First-principles data

According to DFT (PBEsol), Li2O3Ti (space group Imm2, no. 44) (temperature: 300) has a lattice thermal conductivity along the most conductive direction at 300 K from the Boltzmann transport equation with PBEsol of 13.15 W/m·K, a PBEsol-BTE mean phonon thermal conductivity at 300 K neglecting phonon-isotope scattering of 9.44 W/m·K, a 4ph share of the total scattering rate of heat-carrying phonons in a PBEsol phonon BTE calculation at 300 K of 13 % and a mean free path at which the normalised cumulative κph reaches 0.5 at 300 K in PBEsol BTE calculations of 19.0 nm.

At the DFT (PBEsol) level, AlO4Ta (space group Pbcn, no. 60) (temperature: 300, grain: 10) shows a lattice thermal conductivity along the most conductive direction at 300 K from the Boltzmann transport equation with PBEsol of 12.99 W/m·K, a PBEsol-BTE mean phonon thermal conductivity at 300 K neglecting phonon-isotope scattering of 10.60 W/m·K, a 4ph share of the total scattering rate of heat-carrying phonons in a PBEsol phonon BTE calculation at 300 K of 4 %, a mean free path at which the normalised cumulative κph reaches 0.5 at 300 K in PBEsol BTE calculations of 47.8 nm, a κL along a at 300 K (PBEsol, phonon BTE) of 12.99 W/m·K and a BTE-calculated LTC parallel to the b axis at 300 K using the PBEsol functional of 6.65 W/m·K. In experiments on AlO4Ta (C2/m), the thermal conductivity is 3.9 W/(m K) (polycrystal, 94.5% dense, 298 K, laser flash with DSC heat capacity).